Simulation summary

Measurements on unstrained BeO (P63mc) find a thermal conductivity of 240 W/(m K) (298 K) and a thermal conductivity of 220 W/(m K). Measurements on unstrained BeO (bromellite, P63mc) find a thermal conductivity of 370 W/(m K) (in the basal plane). When wurtzite BeO (space group P63mc) (-1% biaxial strain in the (10-10) plane) is calculated with r²SCAN, the lowest ω_opt(Γ) (< 0 if imaginary) is 339.0 cm^-1, the direction-averaged lattice contribution to the thermal conductivity at 300 K is 383.8 W/mK, the κph(300 K) perpendicular to the c axis is 381.6 W/mK, the lattice contribution to the c-axis thermal conductivity at 300 K is 388.2 W/mK and the mean phonon thermal conductivity κph at 300 K, excluding phonon-isotope scattering is 392.8 W/mK.
Experiment gives unstrained InPt3 (Cu3Au type, Pm-3m) a band gap of 0 eV (a metal, no gap). We ran HSE06 on L12 InPt3 (uniaxial strain ∥ [111]: +1.5%) and found that its calculated energy band gap is 0.0 eV.
We ran r²SCAN on K2Cs2RbF5 (space group C2/m, No. 12) and found that its mass per unit volume is 3.826 g/cm3, its nearest-neighbor distance averaged over all atoms is 2.733 angstrom, its a-axis lattice constant is 13.29 angstrom, its cell length b is 4.003 angstrom, its c-axis lattice parameter is 9.833 angstrom and its angle between the a and c axes of the conventional cell is 119.5 °.
When KS (space group P63/mmc) is calculated with PET-OMat-S (machine-learned potential) (remark: without LO-TO splitting), the maximum zone-center phonon frequency (no LO-TO splitting) is 440 cm^-1.
We ran PBEsol on Sn3AsO4F3 (space group R3) (remark: doubtful: two programs disagree under PBEsol) and found that its orientationally averaged effective hole mass (harmonic average) is 2.507 m_0.
When GaCuHf (space group Immm, No. 71) is calculated with PBEsol (remark: without LO-TO splitting), the maximum zone-center phonon frequency (no LO-TO splitting) is 263 cm^-1.
In experiments on unstrained TiSi2 (Fddd), the plasma energy is 4.2 eV (Drude fit to optical constants). We ran PBEsol on C54 titanium disilicide (-1.6% (100) biaxial strain) and found that its N(E) within ~0.2 eV of EF is 0.350 states/eV per atom, its directionally averaged bare plasma frequency is 5.177 eV, its (ρλ)_avg over directions is 12.24 10⁻¹⁶ Ω m², its strain energy is 8.972 meV/atom and its average in-plane normal stress (+ tensile, − compressive) is -6.760 GPa.
When RhIrW2 (space group P4/mmm, No. 123) is calculated with BEEF-vdW, the N(E) within ~0.2 eV of EF is 0.499 states/eV per atom, the Fermi-surface average of vF is 6.573 10⁵ m/s, the directionally averaged bare plasma frequency is 6.720 eV, the intraband plasma energy for polarisation parallel to the basal plane is 7.150 eV, the ωp ∥ c is 5.765 eV and the (ρλ)_avg over directions is 8.432 10⁻¹⁶ Ω m².
When CaSrRbCsAs2 (space group Pmm2, No. 25) is calculated with GW (G₀W₀@r2SCAN), the calculated energy band gap is 2.0 eV.
When Co9MoV2 (space group P-3m1, No. 164) is calculated with SevenNet-l3i5 (machine-learned potential), the vt (polycrystal) is 3.412 km/s and the Debye temperature from elastic constants is 510.3 K.
When CuLuO2 (space group R-3m, No. 166) ((10-10) plane strained biaxially by +2%, remaining dimensions unchanged) is calculated with HSE06, the nearest-neighbor distance averaged over all atoms is 1.957 angstrom, the shortest Cu–neighbor distance in the first coordination shell is 1.856 angstrom and the first-shell Cu bond distance (max.) is 1.856 angstrom.
When Ta5Sc (space group Cmmm, No. 65) is calculated with OFR2, the calculated energy band gap is 0.0 eV.
When hexagonal diamond Si (space group P63/mmc) (+1.5% shear strain between [1-100] and [0001]) is calculated with SCC-DFTB (tight binding), the strain energy is 0.763 meV/atom and the shear component of the stress tensor is 0.801 GPa.
When MoTaGe2Si2 (space group Amm2, No. 38) is calculated with rev-vdW-DF2, the ΔHf is -0.2 eV/atom.
We ran HSE06 on Ga2Al3InN6 (space group Cm, No. 8) (-3% (001) biaxial strain) and found that its calculated direct band gap is 3.892 eV.
In experiments on Fe (Im-3m) at ambient pressure, the Young's modulus is 197 GPa (298 K). In experiments on Fe (α, Im-3m) at ambient pressure, the shear modulus is 80 GPa (298 K). When elemental iron (space group Fm-3m, No. 225) (at 2.5 GPa) is calculated with r²SCAN (remark: doubtful), the N(E) within ~0.2 eV of EF is 1.576 states/eV per atom, the Fermi-surface average of vF is 3.823 10⁵ m/s, the isotropic shear modulus μ (Hill approximation) is 189.8 GPa, the Hill-averaged Young's modulus is 477.1 GPa, the c11 is 470.9 GPa and the c12 is 254.3 GPa.